Computed values

Crystal & Space group & System & Theory & Remark & Result & measured \\
\hline
LiAgIn$_2$Se$_4$ & I$\bar{4}$, tetragonal & - & PBE0 & - & computed minimum vertical band gap 2.429 eV & - \\
EuCu2Al3 & P6/mmm & - & HSE06 hybrid DFT & doubtful & DOS near E$_F$ (about ±0.2 eV) 0.278 states/eV per atom & - \\
Co$_2$PdFe$_4$ & I4mm, tetragonal & (110)-plane biaxial strain: +0.8% & EAM (force field) & - & ΔE vs. the undeformed cell 1.515 meV/atom; mean biaxial stress (tension positive) 2.504 GPa & - \\
Mg$_3$GaSn$_4$ & Pmmm, orthorhombic & (001)-plane biaxial strain: +0.5% & SevenNet-l3i5 (machine-learned potential) & - & V/N 24.3 Å³ per atom & - \\
Co$_2$NiCu & P4mm, tetragonal & - & DFT-LDA & - & V/N 10.2 Å³ per atom & - \\
Mg$_2$NiS$_4$ & Imma, orthorhombic & - & GGA-PBEsol & - & V/N 18.5 Å³ per atom & - \\
PdFe2B & Cmcm & - & PET-OMat-S (machine-learned potential) & - & frequency of the lowest Γ-point optical mode (negative values denote imaginary frequencies) 118.5 cm⁻¹ & - \\
Cs$_2$ScBr$_5$ & P4/mmm, tetragonal & - & rSCAN & doubtful: it includes the strain energy of another functional's geometry & ΔE$_f$ -2.15 eV/atom & - \\
Y$_2$CBrCl & P1, triclinic & - & rev-vdW-DF2 & - & V/N 22.7 Å³ per atom & - \\
Hf$_3$TiNi$_6$ & Amm2, orthorhombic & - & PET-OMat-S (machine-learned potential) & - & ΔE$_f$ -0.45 eV/atom & - \\
montroydite (HgO) & - & - & HSE06+D3 & - & cell parameter a 6.651 angstrom; lattice parameter b 5.715 angstrom; lattice constant c 3.624 angstrom; mass density 10.44 g/cm³; average distance from each atom to its closest neighbor 2.029 angstrom; minimum first-shell distance around Hg 2.029 angstrom & a = 6.612, b = 5.52, c = 3.521 Å (on the paper's own axes), density = 11.1 g/cm³ (montroydite) \\
Ti$_2$PtAl$_3$ & Cmmm, orthorhombic & +3% shear, axes [100] and [010] & PBEsol+DMFT & - & maximum dynamically screened moment of a d shell in the paramagnetic state 0.280 Bohr magnetons; highest instantaneous on-site magnetic moment of the d electrons 1.648 Bohr magnetons; ratio of the quasiparticle effective mass to the band mass 1.240 & - \\
Zr4Pd4In2BiSb & I-4 & +1% biaxial strain in the (001) plane & HSE06 hybrid DFT & - & computed minimum vertical band gap 0.602 eV; ΔE vs. the undeformed cell 2.387 meV/atom; mean biaxial stress (tension positive) 1.915 GPa & - \\
Ba$_4$CoAu & C2/m, monoclinic & using the Ba$_4$PtAu cell parameters & r2SCAN meta-GGA & - & G$_{VRH}$ 4.77 GPa; Hill-averaged Young's modulus 12.30 GPa; VRH Poisson's ratio 0.289; longitudinal sound speed in the polycrystalline material 1.864 km/s; S-wave velocity of the polycrystalline material 1.016 km/s; Debye temperature Θ$_D$ from the average sound velocity 92.72 K & - \\
La$_4$MoSbSe$_2$ & P2/m, monoclinic & - & HISS & - & magnetic moment 0.14 μ_B/atom & - \\
Ag$_4$NiIn$_3$ & P2/m, monoclinic & (100)-plane biaxial strain: +3% & WC & - & DOS near E$_F$ (about ±0.2 eV) 0.369 states/eV per atom & - \\
SnSi$_7$C$_8$ & R3m, rhombohedral & - & r2SCAN meta-GGA & - & cell parameter a 3.139 angstrom; lattice constant c 61.87 angstrom; mass density 3.881 g/cm³; average distance from each atom to its closest neighbor 1.893 angstrom; minimum first-shell distance around C 1.838 angstrom; distance from carbon to the furthest atom in its first coordination sphere 2.041 angstrom & - \\
Li$_2$CuTaS$_4$ & Pc, monoclinic & - & r2SCAN meta-GGA & - & mass density 3.885 g/cm³; average distance from each atom to its closest neighbor 2.327 angstrom; cell parameter a 6.338 angstrom; lattice parameter b 6.663 angstrom; lattice constant c 10.05 angstrom; β (conventional cell) 128.8 degrees & - \\
Ru6In5Sn & Cmmm & - & PET-OMat-S (machine-learned potential) & without LO-TO splitting & maximum zone-center phonon frequency (no LO-TO splitting) 205 cm⁻¹ & - \\
Ta$_2$Se$_3$ & P2$_1$/m, monoclinic & +0.5% [100] uniaxial strain & HSE06 hybrid DFT & - & V/N 20.0 Å³ per atom & - \\
SrMg2Ir4Si4 & I-42m & at 2.5 GPa & MACE-MPA-0 (machine-learned potential) & - & V/N 17.9 Å³ per atom & - \\
Hg$_3$AsI$_3$ & Pm, monoclinic & - & PET-OMAD-S (machine-learned potential) & - & ΔE$_f$ -0.29 eV/atom & - \\
PtAgCuAl & Pmmm, orthorhombic & - & DFT-LDA & - & DOS near E$_F$ (about ±0.2 eV) 0.367 states/eV per atom; Fermi-surface average of v$_F$ 7.083 10⁵ m/s & - \\
PbNb$_6$S$_{16}$ & Amm2, orthorhombic & at 2 GPa & r2SCAN meta-GGA & - & cell parameter a 4.674 angstrom; lattice parameter b 12.66 angstrom; lattice constant c 17.19 angstrom; mass density 4.171 g/cm³; average distance from each atom to its closest neighbor 2.382 angstrom; minimum first-shell distance around Pb 2.959 angstrom & - \\
Sc$_5$PSe$_4$ & I4/m, tetragonal & +0.8% [100] uniaxial strain & r2SCAN meta-GGA & - & lattice constant c 5.422 angstrom; mass density 4.670 g/cm³; average distance from each atom to its closest neighbor 2.621 angstrom; minimum first-shell distance around Sc 2.522 angstrom; distance from scandium to the furthest atom in its first coordination sphere 2.927 angstrom; average Poisson strain -0.161 % & - \\
Sc$_4$SbTe$_3$ & Cmmm, orthorhombic & - & MS-B86bl & doubtful: it includes the strain energy of another functional's geometry & total-energy difference E − E(ordered I4/mmm) -0.614 meV/atom & - \\
UReB$_3$ & P6$_3$/mmc, hexagonal & +2.4% [11$\bar{2}$0] uniaxial strain & MACE-MPA-0 (machine-learned potential) & - & frequency of the lowest Γ-point optical mode (negative values denote imaginary frequencies) 105.3 cm⁻¹ & - \\
SnS2 & P-6m2 & on the lattice of MoS2 & r2SCAN+D3(BJ) & - & average distance from each atom to its closest neighbor 2.488 angstrom; average of the 6 shortest interatomic distances from the Sn site 2.488 angstrom & - \\
Mo$_2$ZnN & P6$_3$/mmc, hexagonal & - & PET-OMat-S (machine-learned potential) & - & ΔE$_f$ -0.10 eV/atom & - \\
La$_2$TaNbO$_8$ & C2, monoclinic & (100)-plane biaxial strain: -0.8% & GW (G0W0@HSE06) & - & computed minimum vertical band gap 6.148 eV & - \\
ErTi$_2$Ga$_4$ & I4/mmm, tetragonal & (001)-plane biaxial strain: +0.5% & GGA-PBEsol & doubtful & DOS near E$_F$ (about ±0.2 eV) 1.635 states/eV per atom; spin polarisation of the electronic states near the Fermi level -49.89 %; ΔE vs. the undeformed cell 1.454 meV/atom & - \\
C$_4$Te$_6$ & P2$_1$/c, monoclinic & - & rVV10 & - & V/N 27.5 Å³ per atom & - \\